When Sr$_2$AlVO$_6$ [Fm$\bar{3}$m] is calculated with r2SCAN+SOC, the r2SCAN band gap with spin-orbit coupling is 1.52 eV.

When K$_2$Se$_2$O$_5$ [P1] is calculated with r2SCAN+SOC, the r2SCAN band gap with spin-orbit coupling is 3.90 eV.

We ran r2SCAN+SOC on Cs4OI2 [I4/mmm] and found that its r2SCAN band gap with spin-orbit coupling is 1.34 eV.

When Ac$_2$NHTe [I$\bar{4}$m2] is calculated with r2SCAN+SOC, the r2SCAN band gap with spin-orbit coupling is 0.90 eV.

We ran r2SCAN+SOC on YZnSbO [P4/nmm] and found that its r2SCAN band gap with spin-orbit coupling is 0.35 eV.

We ran r2SCAN+SOC on Rb3LuCl6 [R-3] and found that its r2SCAN band gap with spin-orbit coupling is 5.80 eV.

When FrRb$_4$Br$_5$ [Immm] is calculated with r2SCAN+SOC, the r2SCAN band gap with spin-orbit coupling is 4.54 eV.

We ran r2SCAN+SOC on C$_{28}$H$_{32}$CdN$_2$O$_4$P$_2$S$_4$ [P$\bar{1}$] and found that its r2SCAN band gap with spin-orbit coupling is 2.06 eV.

We ran r2SCAN+SOC on RbKH$_2$Br$_4$ [I422] and found that its r2SCAN band gap with spin-orbit coupling is 5.13 eV.

When Ba$_4$MgGe$_2$N$_6$ [Fddd] is calculated with r2SCAN+SOC, the r2SCAN band gap with spin-orbit coupling is 2.26 eV.

When InO$_2$H [Pnnm] is calculated with r2SCAN+SOC, the r2SCAN band gap with spin-orbit coupling is 2.68 eV. In the lab, InO2H (Pmn21) shows an optical gap of 3.7 eV (at an unstated temperature, by diffuse reflectance, on a powder).

We ran r2SCAN+SOC on TiP$_4$O$_{12}$ [Pbcn] and found that its r2SCAN band gap with spin-orbit coupling is 3.31 eV.

We ran r2SCAN+SOC on Hg2SnSiP4 [I-4] and found that its r2SCAN band gap with spin-orbit coupling is 0.77 eV.

We ran r2SCAN+SOC on K$_2$PdF$_4$ [C2/m] and found that its r2SCAN band gap with spin-orbit coupling is 2.38 eV.

When Ca$_2$MgWN$_4$ [Pmn2$_1$] is calculated with r2SCAN+SOC, the r2SCAN band gap with spin-orbit coupling is 2.98 eV.

When NaLi$_3$Nb$_4$O$_{12}$ [Im$\bar{3}$] is calculated with r2SCAN+SOC, the r2SCAN band gap with spin-orbit coupling is 2.87 eV.